Calculated properties

Ga$_3$PAsSb (space group P3m1)
functional: MACE-MPA-0 (machine-learned potential)
cell volume per atom: 25 A^3/atom

AlGa$_2$N$_3$ (space group P3m1), uniaxially strained by -1% along [11$\bar{2}$0]
functional: PET-OMat-S (machine-learned potential)
cell volume per atom: 11 A^3/atom

MoWCSi (space group P3m1)
functional: GGA-PBEsol
cell volume per atom: 12 A^3/atom

MnCdO$_2$ (space group C2/m), uniaxially strained by +1.6% along [100]
functional: GGA-PBE
cell volume per atom: 12 A^3/atom

PdCs$_2$C$_2$ (space group P$\bar{3}$m1)
functional: LDA
cell volume per atom: 27 A^3/atom
lab value: volume = 29.02 Å³/atom (diffraction)

Ag$_2$Ru (space group Fm$\bar{3}$m)
functional: PET-OMat-S (machine-learned potential)
cell volume per atom: 20 A^3/atom

FeGeSi (space group Fmmm), +3% (001) biaxial strain
functional: GGA-PBEsol
cell volume per atom: 13 A^3/atom

Al$_3$CuIrMo$_3$ (space group P3m1), -1% (0001) biaxial strain
functional: GGA-PBEsol
cell volume per atom: 15 A^3/atom

MoWS$_2$Se$_2$ (space group P$\bar{6}$m2)
functional: GFN1-xTB (tight binding)
cell volume per atom: 18 A^3/atom

SnMgN$_2$ (space group P3m1)
functional: WC
cell volume per atom: 14 A^3/atom

Al$_2$PAs (space group P3m1), -3% (11$\bar{2}$0) biaxial strain
functional: GGA-PBEsol
cell volume per atom: 21 A^3/atom

Sn$_3$CdO$_4$ (space group P4mm)
functional: optB88-vdW
cell volume per atom: 19 A^3/atom

Co$_6$Ti$_7$B$_8$ (space group P6/m)
functional: GGA-PBE
cell volume per atom: 10 A^3/atom

In$_5$Sb$_3$As$_2$ (space group I$\bar{4}$m2), -0.75% (001) biaxial strain
functional: vdW-DF2
cell volume per atom: 37 A^3/atom

RhSi (space group P2$_1$/c), uniaxially strained by -2.4% along [001]
functional: GGA-PBE
cell volume per atom: 13 A^3/atom
lab value: unstrained RhSi (P21/c): volume = 13.04 Å³/atom (diffraction)

pentlandite Co$_9$S$_8$
functional: LDA
cell volume per atom: 13 A^3/atom
lab value: volume = 14.39 Å³/atom (diffraction)